SrCa2SnSe4 [P2/m]
functional: r2SCAN+rVV10
remark: without LO-TO splitting
highest zone-center phonon: 221 cm-1

NpOCl4 [I4/m]
functional: r2SCAN+rVV10
remark: without LO-TO splitting
highest zone-center phonon: 421 cm-1

Ga-1212 (Sr2YCu2GaO7)
functional: DFT (r2SCAN)
remark: without LO-TO splitting
highest zone-center phonon: 676 cm-1

TiMnFeSb [F-43m]
functional: DFT (r2SCAN)
remark: has imaginary modes; without LO-TO splitting
highest zone-center phonon: 218 cm-1

BaIr4S8 [C2/m]
functional: DFT (r2SCAN)
remark: without LO-TO splitting
highest zone-center phonon: 467 cm-1

CsFeI3 [C2/c]
functional: r2SCAN+U+rVV10
remark: without LO-TO splitting
highest zone-center phonon: 181 cm-1

ordered Sr0.2Ca0.8Te [I4/mmm]
functional: r2SCAN+rVV10
remark: without LO-TO splitting
highest zone-center phonon: 195 cm-1

ordered In0.5Ga0.5AlO3 [C2/c]
functional: DFT (r2SCAN)
remark: without LO-TO splitting
highest zone-center phonon: 890 cm-1

Bi2MgHfO6 [P21/c]
functional: DFT (r2SCAN)
remark: without LO-TO splitting
highest zone-center phonon: 649 cm-1

Ag2CO3 [C2/c]
functional: DFT (r2SCAN)
remark: has imaginary modes; without LO-TO splitting
highest zone-center phonon: 1399 cm-1

La3As2O7Cl [P42/mnm]
functional: DFT (r2SCAN)
remark: has imaginary modes; without LO-TO splitting
highest zone-center phonon: 798 cm-1

SrMnSbF [P4/nmm]
functional: PBEsol+U
remark: without LO-TO splitting
highest zone-center phonon: 251 cm-1

YInTeSe [R3m]
functional: r2SCAN+rVV10
remark: without LO-TO splitting
highest zone-center phonon: 182 cm-1

Pr2Zn6Ge3 [P-62m]
functional: DFT (r2SCAN)
remark: without LO-TO splitting
highest zone-center phonon: 248 cm-1

Cs2Ba3Cu2Sb2S10 [C2/m]
functional: r2SCAN+rVV10
remark: without LO-TO splitting
highest zone-center phonon: 426 cm-1

Li2(BH4)(NH2) [R-3]
functional: DFT (r2SCAN)
remark: without LO-TO splitting
highest zone-center phonon: 3492 cm-1

CaAl2As2O7 [R32]
functional: DFT (r2SCAN)
remark: without LO-TO splitting
highest zone-center phonon: 1047 cm-1

δ-Al(OH)3
functional: DFT (r2SCAN)
remark: without LO-TO splitting
highest zone-center phonon: 3603 cm-1
experimental value: Al(OH)3 (gibbsite, P21/c): highest zone-centre phonon 3620 cm⁻¹ (powder, infrared spectroscopy)

MnNb4O12 [P1]
functional: r2SCAN+U
remark: without LO-TO splitting
highest zone-center phonon: 954 cm-1

TiSnO4 [Cm]
functional: DFT (r2SCAN)
remark: without LO-TO splitting
highest zone-center phonon: 796 cm-1

AgInSbS4 [Imma]
functional: DFT (r2SCAN)
remark: has imaginary modes; without LO-TO splitting
highest zone-center phonon: 331 cm-1

ZnPtTeO6 [P4_2nm]
functional: DFT (r2SCAN)
remark: without LO-TO splitting
highest zone-center phonon: 772 cm-1

LiScP2O7 [P21]
functional: DFT (r2SCAN)
remark: without LO-TO splitting
highest zone-center phonon: 1216 cm-1

C15 HfCo2 [Fd-3m]
functional: DFT (r2SCAN)
remark: without LO-TO splitting
highest zone-center phonon: 343 cm-1